{"formula": "AgS2Ta", "sg": "P63/mmc, #194", "xc": "r2SCAN+rVV10", "computed band gap [eV]": 0.00}
{"formula": "cubic K2SiF6", "sg": "Fm-3m", "xc": "GW (G0W0 from r2SCAN)", "computed band gap [eV]": 13.16, "measured": "optical gap = 9.6 eV (powder, 7.3 K, exciton peak in synchrotron VUV luminescence excitation spectrum)"}
{"formula": "BPO4", "sg": "Pc", "xc": "DFT-HSE06", "computed band gap [eV]": 9.19}
{"formula": "Al3NiPt2Sc3", "sg": "P-62m, #189", "xc": "DFT-r2SCAN", "computed band gap [eV]": 0.00}
{"formula": "Sc3CoAl3Si2", "sg": "P-62m", "xc": "DFT-r2SCAN", "computed band gap [eV]": 0.00}
{"formula": "Bi2ZnTiO6", "sg": "Pmm2", "xc": "HSE06+D3", "computed band gap [eV]": 2.88}
{"formula": "CdHfO6Te", "sg": "R3, #146", "xc": "r2SCAN+D3", "computed band gap [eV]": 3.04}
{"formula": "Hf5Ir2Ni8Pt5", "sg": "P4/mmm, #123", "xc": "DFT-r2SCAN", "computed band gap [eV]": 0.00}
{"formula": "BeHO5ScSi", "sg": "P21/c, #14", "xc": "DD-r2SCANH", "computed band gap [eV]": 8.64}
{"formula": "AgCs2NbSe4", "sg": "Fddd, #70", "xc": "DFT-HSE06", "computed band gap [eV]": 2.36}
{"formula": "CrF6PdRb", "sg": "F-43m, #216", "xc": "r2SCAN+U", "computed band gap [eV]": 1.72}
{"formula": "CrVO4-type indium phosphate", "sg": "Cmcm, #63", "xc": "DFT-r2SCAN", "computed band gap [eV]": 3.31, "measured": "band gap = 3.8 eV"}